Computed values

KPdScCl$_6$ (P312, trigonal) by r2SCAN+rVV10 -> electron density-of-states effective mass 11 m0, electron effective density of states (Nc) at 300 K 9.5e+20 cm⁻³, energy separation to the next conduction band of the same spin 0.01 eV, m$_h$* 15 m0, hole density-of-states effective mass 16 m0, valence-band effective DOS at 300 K 1.6e+21 cm⁻³
YWN2 (Pnma) by DFT (r2SCAN) -> Y 4d projected DOS at the Fermi level (states/eV per Y atom) 0.026, W 5d projected DOS at the Fermi level (states/eV per W atom) 0.13, N 2p projected DOS at the Fermi level (states/eV per N atom) 0.030
Sr$_3$InAlSn$_2$ (Imm2, orthorhombic) by DFT (r2SCAN) -> average Bader volume of Sr 22.7 Å^3, average Bader volume of In 37.9 Å^3, average Bader volume of Al 23.0 Å^3, average Bader volume of Sn 50.9 Å^3
K2NpTiO6 (Fm-3m) by DFT (r2SCAN) -> ΔE$_{hull}$ 30 meV/atom, E$_{coh}$ per atom 5.67 eV per atom, ρ 5.75 g cm⁻³, spin-orbit-corrected formation energy per atom -2.920 eV per atom
K$_2$CdO$_2$ (Pbcn, orthorhombic) by r2SCAN with spin–orbit coupling -> SOC-induced valence-band spin splitting 0.00 meV, valence-band linear Rashba/Dresselhaus spin-splitting coefficient 0.00 eV Å, conduction-electron spin splitting 0.00 meV, CB spin-splitting coefficient α 0.00 eV Å
Zr2BrCl5 (Amm2) by r2SCAN+rVV10 -> electron effective mass along the c axis 1.8 m0, effective electron mass in the b direction 2.5 m0, electron effective mass m$_e$* along the a direction 6.6 m0
Na$_3$Li$_2$UO$_6$ (C2/m, monoclinic) by hybrid DFT (HSE06) -> max abs(m) in O atomic spheres 0.23 μB
Fe$_2$TiSi (Fm$\bar{3}$m, cubic) by hybrid DFT (HSE06) -> calculated bandgap energy 1.9 eV [experiment: Fe2TiSi (full Heusler L2_1, Fm-3m): band gap = 0.4 eV (film, 300 K, optical absorption)]
HfCu9In2 (R-3m) by DFT (r2SCAN) -> hyperbolic bandwidth 0.00 eV, average interband contribution to Im(ε) in the 800–2500 nm range 59
Sc3Hf3FeAs2 (P-62m) by DFT (r2SCAN) -> unscreened plasma frequency 2.32 eV, v$_F$,rms 2.64 ×10⁵ m/s, bulk resistivity × electron mean free path 25.4 ×10⁻¹⁶ Ω m², minimum unscreened plasma frequency 1.70 eV, largest principal value of ω$_p$ 3.22 eV, resistivity–mean free path product along the best axis 13.9 ×10⁻¹⁶ Ω m²
In$_2$H$_2$Te$_2$SO$_{11}$ (C2/c, monoclinic) by hybrid DFT (HSE06) -> calculated E$_g$^dir 5.19 eV, calculated E$_g$^SOC 5.07 eV, calculated minimum vertical band gap in the presence of SOC 5.15 eV
YCuGa2 (Cmcm) by DFT (r2SCAN) -> atomic volume 18 Å^3/atom
vanadium monosulfide (Cmcm, orthorhombic) by DFT (r2SCAN) -> V$_{zz}$(V) -1.24 ×10²¹ V/m², EFG asymmetry parameter η at the V site 0.22, absolute value of eQV_zz/h at the vanadium nucleus 1.55 MHz, highest pure quadrupole resonance frequency of vanadium 0.331 MHz, V$_{zz}$(S) 0.71 ×10²¹ V/m², EFG asymmetry parameter η at the S site 0.70
CsCeTeSe (P-3m1) by r2SCAN+rVV10 -> average Bader volume of Cs 39.7 Å^3, average Bader volume of Ce 22.6 Å^3, average Bader volume of Te 49.2 Å^3, average Bader volume of Se 41.0 Å^3
Ba$_3$Lu$_2$UO$_9$ (P$\bar{3}$m1, trigonal) by hybrid DFT (HSE06) -> calculated E$_g$^dir 3.49 eV, calculated E$_g$^SOC 3.35 eV, calculated minimum vertical band gap in the presence of SOC 3.35 eV
BaAlSn3 (Cmcm) by DFT (r2SCAN) -> C$_{abs}$/V of a small sphere in water (400–700 nm) 12 μm²/μm³, C$_{abs}$/V of a small sphere in water (700–1350 nm) 4.0 μm²/μm³
C$_{12}$H$_{16}$CoN$_2$O$_6$ (C2/c, monoclinic) by r2SCAN+rVV10 -> electron density-of-states effective mass 14 m0, electron effective density of states (Nc) at 300 K 1.4e+21 cm⁻³, energy separation to the next conduction band of the same spin 0.49 eV, m$_h$* 49 m0, hole density-of-states effective mass 15 m0, valence-band effective DOS at 300 K 1.5e+21 cm⁻³
Li$_2$VF$_4$ (Imma, orthorhombic) by r2SCAN+U -> electron effective mass m* 0.71 m0
Ca$_2$ZrVO$_6$ (C2/m, monoclinic) by r2SCAN+U -> absolute value of eQV_zz/h at the zirconium nucleus 20.9 MHz, highest pure quadrupole resonance frequency of zirconium 5.79 MHz, V$_{zz}$(V) 6.76 ×10²¹ V/m², EFG asymmetry parameter η at the V site 0.04, absolute value of eQV_zz/h at the vanadium nucleus 8.50 MHz, highest pure quadrupole resonance frequency of vanadium 1.82 MHz
Sr$_3$CuIrO$_6$ (C2/c, monoclinic) by DFT (r2SCAN) -> electron effective mass m* 15.00 m0
Pd3Ga (Cmcm) by DFT (r2SCAN) -> average partial charge on palladium by Bader partitioning -0.23 e, average partial charge on gallium by Bader partitioning 0.69 e
Sr$_3$Al$_2$VO$_9$ (P$\bar{3}$m1, trigonal) by DFT (r2SCAN) -> absolute value of eQV_zz/h at the vanadium nucleus 0.102 MHz, highest pure quadrupole resonance frequency of vanadium 0.022 MHz
In$_3$Sn$_2$ (R$\bar{3}$m, rhombohedral) by DFT (r2SCAN) -> In 5s orbital occupancy per atom 1.3, centre of gravity of the occupied In 5s states with respect to the Fermi energy -4.41 eV, In 5p orbital occupancy per atom 1.7, centre of gravity of the occupied In 5p states with respect to the Fermi energy -3.69 eV, Sn 5s orbital occupancy per atom 1.7, centre of gravity of the occupied Sn 5s states with respect to the Fermi energy -6.45 eV
Ba$_2$Co(AsO$_4$)$_2$ (P$\bar{1}$, triclinic) by r2SCAN+U -> elastic stiffness C24 7.0 GPa, elastic stiffness C25 0.1 GPa, elastic stiffness C26 -6.4 GPa, elastic stiffness C34 15.9 GPa, elastic stiffness C35 -3.4 GPa, elastic stiffness C36 -2.6 GPa